Computed values

Crystal  Symmetry  Case  Theory  Result  experiment
α-Cl3Gd2N  -  -  PBE+U  lattice constant a 13.18 Å; lattice constant b 6.787 Å; lattice constant c 6.195 Å  a = 13.017 Å (Guinier X-ray powder diffraction, on the paper's own axes)
tetragonal GaLa2O6Sc  P4/mmm  P = 20 GPa  LDA  lattice constant a 3.821 Å; lattice constant c 7.542 Å; density 7.366 g/cm³; mean distance to the nearest neighbour 2.034 Å; shortest distance from O to its first shell of neighbours 1.823 Å; longest distance from O to its first shell of neighbours 1.949 Å  -
trigonal MoSSe3V  P3m1  P = 3 GPa  PBE+D3(BJ)  lattice constant a 3.212 Å; lattice constant c 11.99 Å; density 6.448 g/cm³; mean distance to the nearest neighbour 2.444 Å; shortest distance from V to its first shell of neighbours 2.450 Å; longest distance from V to its first shell of neighbours 2.452 Å  -
Mn6InGaN2  P4/mmm  -4.5% biaxial strain in the (001) plane  PBEsol  lattice constant a 3.602 Å; lattice constant c 7.910 Å; density 8.774 g/cm³; mean distance to the nearest neighbour 1.989 Å; shortest distance from Mn to its first shell of neighbours 1.806 Å; longest distance from Mn to its first shell of neighbours 1.992 Å  -
sinoite (disilicon dinitride oxide)  -  (001) plane strained biaxially by -1%  PBEsol  lattice constant a 8.842 Å; lattice constant b 5.466 Å; lattice constant c 4.876 Å; density 2.824 g/cm³; mean distance to the nearest neighbour 1.667 Å; shortest distance from O to its first shell of neighbours 1.629 Å  Si2N2O (Cmc21): a = 8.871, b = 5.491, c = 4.85 Å (diffraction, on the paper's own axes); unstrained Si2N2O (sinoite, Cmc21): density 2.84 g/cm³ (calculated density)
Li5Sn2Mn5O12  C2  -  PBE+U  lattice constant a 5.393 Å; lattice constant b 9.337 Å; lattice constant c 10.30 Å; β of the conventional cell 100.7 °  -
tetragonal K2Na4Ni2O5  P4_2/mnm  -  PBE+U  lattice constant a 6.328 Å; lattice constant c 10.52 Å  -
tetragonal niobium phosphide  I4_1md  -  PBEsol  lattice constant a 3.320 Å; lattice constant c 11.29 Å; density 6.610 g/cm³; mean distance to the nearest neighbour 2.519 Å; shortest distance from Nb to its first shell of neighbours 2.519 Å; longest distance from Nb to its first shell of neighbours 2.525 Å  a = 3.34, c = 11.408 Å (β), density 6.54 g/cm³ (β, X-ray)
rhombohedral InO3Sc  R32  (0001) plane strained biaxially by -1%  r²SCAN  lattice constant a 5.369 Å; lattice constant c 14.68 Å; density 5.651 g/cm³; mean distance to the nearest neighbour 2.093 Å; shortest distance from O to its first shell of neighbours 2.071 Å; longest distance from O to its first shell of neighbours 2.264 Å  -
rhombohedral Al3As2Ga2P3  R3m  -  PBE  lattice constant a 3.958 Å; lattice constant c 48.48 Å; density 3.507 g/cm³; mean distance to the nearest neighbour 2.407 Å; shortest distance from Ga to its first shell of neighbours 2.389 Å; longest distance from Ga to its first shell of neighbours 2.485 Å  -
orthorhombic HfNbO8Ti2  Cmm2  -  PBEsol  lattice constant a 6.619 Å; lattice constant b 6.690 Å; lattice constant c 6.079 Å; density 6.108 g/cm³; mean distance to the nearest neighbour 1.978 Å; shortest distance from O to its first shell of neighbours 1.935 Å  -
rhombohedral HgPSe2  R-3m  P = 1.5 GPa  PBE  lattice constant a 3.844 Å; lattice constant c 20.44 Å; density 7.416 g/cm³; mean distance to the nearest neighbour 2.724 Å; shortest distance from P to its first shell of neighbours 2.641 Å; longest distance from P to its first shell of neighbours 2.641 Å  -
NaTl  Fd-3m  -  PBE  lattice constant a 7.687 Å; density 6.649 g/cm³; mean distance to the nearest neighbour 3.329 Å; shortest distance from Tl to its first shell of neighbours 3.329 Å; longest distance from Tl to its first shell of neighbours 3.329 Å  a = 7.488 Å (289 K, X-ray diffraction)
SrTiO3  P4/mbm  -0.8% biaxial strain in the (110) plane  PBEsol  lattice constant a 5.501 Å; lattice constant c 3.865 Å; density 5.210 g/cm³; mean distance to the nearest neighbour 2.097 Å; shortest distance from O to its first shell of neighbours 1.932 Å; longest distance from O to its first shell of neighbours 1.957 Å  unstrained SrTiO3 (isometric, Pm-3m): density 5.13 g/cm³ (single crystal)
WC-type NbN  P-6m2  -  r²SCAN  lattice constant a 2.953 Å; lattice constant c 2.876 Å; density 8.174 g/cm³; mean distance to the nearest neighbour 2.230 Å; shortest distance from N to its first shell of neighbours 2.230 Å; longest distance from N to its first shell of neighbours 2.230 Å  a = 2.95, c = 2.772 Å (WC type, N-deficient, NbN0.80-NbN0.90); NbN (phase not stated): density 8.4 g/cm³ (298 K)
ZrTiO4  Cmmm  +1% biaxial strain in the (001) plane  PBEsol  lattice constant a 6.700 Å; lattice constant b 6.768 Å; lattice constant c 3.084 Å; density 4.823 g/cm³; mean distance to the nearest neighbour 1.997 Å; shortest distance from Ti to its first shell of neighbours 1.976 Å  unstrained ZrTiO4 (orthorhombic, Pbcn): density 5.15 g/cm³ (theoretical density from unit cell)